Within DFT-PBEsol, Sc3Se2S2 (C2/m, monoclinic) is found to have a lowest optical phonon at the zone centre (negative if imaginary) of 102.5 cm⁻¹.
Within DFT-PBEsol, Ga3AlP2Sb2 (Cmm2) (+4.5% uniaxial strain along [001], other dimensions held) is found to have a lowest optical phonon at the zone centre (negative if imaginary) of 64.45 cm⁻¹.
Si (Ia-3) (-1% biaxial strain in the (001) plane) was studied in DFT-PBEsol (remark: metallic, and in good metals electrons carry most of the heat; the lattice part leaves out scattering by electrons, so may be too high), where its lowest optical phonon at the zone centre (negative if imaginary) equals 144.4 cm⁻¹, its mean lattice thermal conductivity at 300 K equals 9.845 W/(m K) and its mean lattice thermal conductivity at 300 K with a single isotope of each element equals 9.940 W/(m K). As measured, unstrained Si (Ia-3) has a thermal conductivity of 20 W/(m K) (polycrystal, 300 K, measured total).
Within DFT (r2SCAN), Zn5MgTe6 (Pmm2, orthorhombic) is found to have a lowest optical phonon at the zone centre (negative if imaginary) of 35.88 cm⁻¹, a mean lattice thermal conductivity at 300 K of 13.18 W/(m K) and a mean lattice thermal conductivity at 300 K with a single isotope of each element of 13.59 W/(m K).
Zn2CaAs2 (P-3m1, trigonal) (with the lattice vectors of CaCd2As2) was studied in DFT (LDA), where its lowest optical phonon at the zone centre (negative if imaginary) equals 57.20 cm⁻¹.
Within DFT-PBEsol, ordered Rb0.5K1.5S (P-4m2, tetragonal) is found to have a lowest optical phonon at the zone centre (negative if imaginary) of 66.28 cm⁻¹, a mean electronic relative permittivity of 3.196, a long-wavelength refractive index (mean over directions) of 1.788 and a birefringence (extraordinary less ordinary index) of 0.001.
InGaBi2 (P3m1) was studied in DFT (r2SCAN) (remark: metallic, and in good metals electrons carry most of the heat; the lattice part leaves out scattering by electrons, so may be too high), where its lowest optical phonon at the zone centre (negative if imaginary) equals 22.68 cm⁻¹ and its lattice thermal conductivity along the c axis at 300 K equals 4.680 W/(m K).
InCu2Mg3 (P4/mmm, tetragonal) (with the lattice vectors of Mg3Au2In) was studied in hybrid DFT (HSE06), where its lowest optical phonon at the zone centre (negative if imaginary) equals 67.91 cm⁻¹.